GaInN<sub>2</sub> in #156, -2% isotropic strain within the (0001) plane / PBEsol / volume: 13.0 Å^3/atom
Al<sub>2</sub>BP<sub>3</sub> in #156 / GW (G0W0 from PBE) / theoretical minimum direct band gap: 2.098 eV
antifluorite lithium sulfide, shear strain of +3% between the [110] and [001] directions / PET-OMAD-S (machine-learned potential) / minimum optical phonon frequency ω<sub>min</sub> at the Γ point (imaginary modes negative): 316.6 cm-1
AgAu in P3m1 / BLYP / volume: 19.4 Å^3/atom
marcasite-type ruthenium diarsenide / HSE06@PBE (remark: doubtful: the step to a band edge, which was taken from another method's bands, may not hold here) / theoretical band gap E<sub>g</sub>: 1.01 eV; vs experimental value: optical gap = 0.8 eV (300 K, direct, approximate)
nickeline (NiAs) in P63/mmc, -2% biaxial strain in the (0001) plane / r2SCAN (remark: doubtful) / mean Fermi velocity ⟨v<sub>F</sub>⟩: 6.126 10⁵ m/s
tetragonal silicon disulfide in #122, -4.5% isotropic strain within the (001) plane / PBEsol / unit-cell edge length a: 5.252 Å / cell parameter along the c axis: 9.050 Å / density: 2.454 g/cc / mean nearest-neighbour distance: 2.139 Å / minimum first-shell coordination distance d<sub>min</sub> of Si: 2.139 Å / distance from Si to its farthest first-shell neighbor: 2.139 Å; vs experimental value: unstrained SiS2 (I-42d): a = 5.42, c = 8.718 Å (diffraction); unstrained SiS2 (orthorhombic, Ibam): density = 2.04 g/cm³
MgZnO2 in R3m / PET-MAD-S 1.6 (machine-learned potential) (remark: without LO-TO splitting) / maximum zone-center phonon frequency (no LO-TO splitting): 561 cm-1
yttrium nickel borocarbide in #139 / PBEsol / volume: 10.6 Å^3/atom
W<sub>2</sub>NbCN<sub>2</sub> in #187 / r2SCAN / volume: 10.5 Å^3/atom
CrB-type niobium monoboride, uniaxially strained by -0.5% along [010] / PBEsol / unit-cell edge length a: 3.281 Å / b-axis length: 8.647 Å / cell parameter along the c axis: 3.155 Å / density: 7.698 g/cc / mean nearest-neighbour distance: 2.137 Å / minimum first-shell coordination distance d<sub>min</sub> of B: 1.878 Å; vs experimental value: NbB (Cmcm): a = 3.297, b = 8.722, c = 3.165 Å (on the paper's own axes); unstrained NbB (orthorhombic, Cmcm): density = 7.6 g/cm³ (theoretical density)
TiNbMoC2 in R3m / PBEsol / enthalpy of formation: -0.59 eV atom⁻¹
CaSr in #123 / PBE (remark: doubtful: the average over energy may be far from the value at the Fermi level itself, and can even change the other way) / near-Fermi-level density of states (DOS, window half-width ≈ 0.4 eV): 1.250 states/eV per atom
WTa<sub>2</sub>CN<sub>2</sub> in #156 / SevenNet-0 (machine-learned potential) / enthalpy of formation: -0.48 eV atom⁻¹
InAlN2 in R3m, +0.8% biaxial strain in the (0001) plane / PBEsol / lattice strain Δd/d<sub>0</sub> of the (0001) planes: -0.409 %
AlScN<sub>2</sub> in #115 / LDA / theoretical band gap E<sub>g</sub>: 2.05 eV